{"formula": "HfNbCN", "sg": "R3m", "xc": "DFT (PBEsol)", "lattice constant a [Å]": 3.162, "lattice constant c [Å]": 15.59}
{"formula": "CaMg3F8", "sg": "Pm-3m", "xc": "MACE-MPA-0 (machine-learned potential)", "remark": "doubtful: the cell and its end members may not have kept one structure", "energy of mixing from CaF2 and MgF2 in the Fm-3m structure [meV/atom]": 42.69}
{"formula": "Pd6GeSi2", "sg": "P-62m", "xc": "PET-OMat-S (machine-learned potential)", "shear modulus (Hill average) [GPa]": 36.70, "Young's modulus (Hill average) [GPa]": 102.5, "elastic constant C11 [GPa]": 212.7, "elastic constant C12 [GPa]": 159.7, "elastic constant C13 [GPa]": 153.4, "elastic constant C33 [GPa]": 161.1}
{"formula": "Ba2ZrTiO6", "sg": "#8", "case": "point defect Li_{i}[0], 30-atom cell", "xc": "DFT (PBEsol)", "theoretical widest gap near the Fermi level [eV]": 2.699, "theoretical gap between filled and empty levels [eV]": 0.000, "measured": "undoped Ba2ZrTiO6 (alloy, Pm-3m): band gap = 3.3 eV (diffuse reflectance)"}
{"formula": "cubic gallium(III) arsenide", "case": "point defect Ga_{As}[0], 32-atom cell", "xc": "DFT (PBEsol)", "mean outward shift of the defect site's first shell of neighbours [Å]": -0.012, "largest shift of a host atom [Å]": 0.013}
{"formula": "ordered Hf0.6Zr0.4S2", "sg": "#12", "case": "atomically thin sheet, 1 layer", "xc": "HSE06@PBE", "electron affinity [eV]": 4.75}
{"formula": "CoNi3Ge2Si2", "sg": "#6", "xc": "PET-OMat-S (machine-learned potential)", "volume [Å³/atom]": 12.8}
{"formula": "ReFe3", "sg": "#194", "case": "point defect Mo_{Re}, 1 in 6", "xc": "DFT (PBE)", "density of states within about 0.4 eV of the Fermi level [states/eV per atom]": 1.095, "spin polarisation near the Fermi level [%]": -2.58, "largest spin moment on one atom [μB]": 0.053}
{"formula": "Cs3BrI2", "sg": "#65", "case": "(100) facet, 12.6 Å film", "xc": "PBE+D3(BJ)", "electron affinity [eV]": 0.86}
{"formula": "TiNiSi2", "sg": "Pmn21", "xc": "rSCAN", "density of states within about 0.4 eV of the Fermi level [states/eV per atom]": 0.363}
{"formula": "Sc4SeTe5", "sg": "Cm", "case": "sheet, 1 layer", "xc": "rev-vdW-DF2", "mean distance to the nearest neighbour [Å]": 2.800, "height between the outermost atoms [Å]": 7.268, "lattice constant a [Å]": 3.855, "lattice constant b [Å]": 14.75}
{"formula": "Cd8Se3STe4", "sg": "#156", "xc": "DFT (PBE)", "remark": "doubtful: it includes the strain energy of another functional's geometry", "formation energy [eV/atom]": -0.51}
{"formula": "ScInN2", "sg": "P4/mmm", "case": "(110) surface, 4.6 Å film", "xc": "WC", "remark": "doubtful: the gap is so narrow that the bands may be crossed or inverted", "theoretical band gap [eV]": 0.09}
{"formula": "In2AlSb2As", "sg": "P3m1", "case": "neutral In-on-Sb antisite (next to 3 Al and 1 In), 24-atom cell, from the pure elements", "xc": "MACE-MPA-0 (machine-learned potential)", "formation energy [eV]": 1.18}
{"formula": "KLaTiO4", "sg": "P4/nmm", "case": "(100) surface, 9.5 Å film", "xc": "DFT (r2SCAN)", "surface energy [J/m2]": 0.94}
{"formula": "ScBiSb2Te6", "case": "point defect V_{Te}[0] (site 2 of 6) in a sheet, 20-atom cell", "xc": "DFT (PBEsol)", "height between the outermost atoms [Å]": 7.254, "mean outward shift of the defect site's first shell of neighbours [Å]": -0.094, "largest shift of a host atom [Å]": 0.241}
{"formula": "protactinium diantimonide (PaSb2)", "sg": "#129", "xc": "DFT (PBEsol)", "bulk modulus [GPa]": 92}
{"formula": "HfNb2CN2", "sg": "P-3m1", "case": "(10-10) surface, 5.5 Å film", "xc": "MACE-MPA-0 (machine-learned potential)", "surface energy [J/m2]": 2.26}
{"formula": "antimony(III) selenide (Sb2Se3)", "case": "point defect I_{Se} (site 1 of 3) in a sheet, 8.33% I", "xc": "hybrid DFT (HSE06)", "remark": "doubtful", "ionization potential [eV]": 4.82}
{"formula": "Mo3Al8", "sg": "#12", "case": "point defect V_{Al}[0] (site 1 of 4), 33-atom cell, Al-rich", "xc": "MACE-MPA-0 (machine-learned potential)", "formation energy [eV]": 1.88}
{"formula": "Ga2AlP3", "sg": "#156", "case": "(11-20) facet, 5.7 Å film", "xc": "HSE06@PBE", "theoretical band gap [eV]": 1.07}
{"formula": "BeZnO2", "sg": "#156", "xc": "DFT (PBE)", "lattice constant a [Å]": 2.971, "lattice constant c [Å]": 5.013}
{"formula": "ordered Sn0.25Si0.75C", "sg": "#215", "case": "point defect V_{Si}[0], 32-atom cell", "xc": "HSE06+D3(BJ)", "theoretical widest gap near the Fermi level [eV]": 1.512, "theoretical gap between filled and empty levels [eV]": 0.540}
{"formula": "aluminium niobate (AlNbO4)", "sg": "#60", "xc": "DFT (PBEsol)", "volume [Å³/atom]": 10.0}
{"formula": "molybdenum mononitride (MoN)", "sg": "#139", "case": "(110) facet, 8.0 Å film", "xc": "DFT-LDA", "surface energy [J/m2]": 2.24}
{"formula": "ScS", "case": "(001) film, about 8 Å thick", "xc": "DFT (PBEsol)", "density of states within about 0.2 eV of the Fermi level [states/eV per atom]": 0.467}
{"formula": "Ag2CuSn", "sg": "#59", "case": "(100) facet, 9.4 Å film", "xc": "RPBE", "surface energy [J/m2]": 0.64}
{"formula": "Hf4Al2CN", "sg": "#164", "xc": "DFT-LDA", "density of states within about 0.4 eV of the Fermi level [states/eV per atom]": 0.340}
{"formula": "ordered In0.5Ga0.5Te", "sg": "#187", "case": "point defect Pb_{Ga}, 1 in 8", "xc": "PBE+D3(BJ)", "remark": "doubtful: the moment doesn't fit the electron count, so bands are partly filled on this k-mesh", "net spin moment of the cell [μB]": 0.557, "largest spin moment on one atom [μB]": 0.074}
{"formula": "NbC", "sg": "P63/mmc", "case": "(10-10) surface, 10.8 Å film", "xc": "DFT (r2SCAN)", "work function [eV]": 3.55, "measured": "NbC (Fm-3m): work function = 3.8 eV"}
{"formula": "ordered In0.5Al0.5P", "case": "film with its surfaces parallel to the (11-20) planes, about 8 Å thick ({110} on the underlying cubic axes), with As for the outermost P", "xc": "HSE03", "theoretical band gap [eV]": 1.93}
{"formula": "In3Al3SbP2As3", "sg": "#157", "case": "(10-10) facet, 6.2 Å film", "xc": "HSE06@PBE", "theoretical band gap [eV]": 1.47}